* Mg3PtAl3Ge2 [P-62m]: HSE06 hybrid DFT (remark: doubtful) density of states N(E) averaged over approximately EF ± 0.4 eV 0.196 states/eV per atom
* Sc₃Cu(010) [Immm], 4.8 Å thick film: r2SCAN+D3(BJ) surface energy per unit area 1.43 J/m2
* CaNiCN, (100)-cut slab, slab thickness of about 9 Å, indexed in the ordered cell, Ca atoms nearest the surface replaced with Sr: GGA-PBEsol density of states N(E) averaged over approximately EF ± 0.2 eV 0.472 states/eV per atom
* CaAu2Si2 [I4/mmm]: GGA-PBEsol V/N 18.5 Å^3/atom [experiment: volume 18.70 Å³/atom (diffraction)]